Calculated properties

hybrid DFT (HSE06) gives rhombohedral MgO3V (space group R-3) (ferromagnetic (10-10) sheets with alternating magnetization) a largest spin moment on one atom of 0.803 μB and an energy relative to the ferromagnetic start of -132.4 meV per V atom.

rev-vdW-DF2 predicts that hexagonal I3Mn (space group P63/mcm) has a largest spin moment on one atom of 3.706 μB.

vdW-DF2 gives trigonal CrCs2H6Li (space group P-3m1) (ferromagnetic (10-10) sheets with alternating magnetization) a largest spin moment on one atom of 2.671 μB.

hybrid DFT (HSE06) predicts that monoclinic C2CrFeNa6O14Si2 (space group Pm) (+1.5% shear deformation between [010] and [100]) (remark: not the ground state) has a largest spin moment on one atom of 4.129 μB, an energy relative to the unstrained cell of 0.287 meV/atom and a shear stress of 0.535 GPa.

DFT (r2SCAN) predicts that tetragonal Cs2F5Ni (space group P4/mmm) has a largest spin moment on one atom of 0.837 μB.

DFT (PBEsol) predicts that tetragonal FePd4 (space group I4/m) (uud spin arrangement) has a largest spin moment on one atom of 3.235 μB, an energy relative to the parallel start of 60.19 meV per Fe atom, a density of states within about 0.4 eV of the Fermi level of 1.150 states/eV per atom and a spin polarisation near the Fermi level of -8.05 %.

hybrid DFT (HSE06) gives cubic Br6K2Os (uniaxial strain ε = +1% along [111]) (remark: doubtful: the cells may be in different spin or electronic states, so their differences needn't come from the stated change) a largest spin moment on one atom of 1.619 μB.

DFT (PBEsol) predicts that orthorhombic MnS (space group Cmc21) has a largest spin moment on one atom of 3.875 μB. In the lab, MnS (α, Fm-3m) shows an ordered moment of 5 μB (for Mn, low temperature, neutron diffraction).

r2SCAN+rVV10 gives O'3-NaNiO2 (biaxial ε_∥ = +1.5%, (001) plane) a largest spin moment on one atom of 0.860 μB. Experiment gives unstrained NaNiO2 (monoclinic Jahn-Teller distorted layered structure, C2/m) an ordered moment of 1 μB (powder, for Ni, neutron diffraction).

rev-vdW-DF2+U+SOC predicts that tetragonal F2OPu2S (space group P-4m2) has a largest spin moment on one atom of 4.727 μB and a largest orbital moment on one atom, in size of 3.195 μB.

PBEsol+U gives monoclinic BiMn2Na3O6 (space group C2/m) a largest spin moment on one atom of 3.699 μB.

hybrid DFT (HSE06) predicts that tetragonal FeO4Sb (space group I41md) (spin-polarized, FM) has a largest spin moment on one atom of 2.857 μB.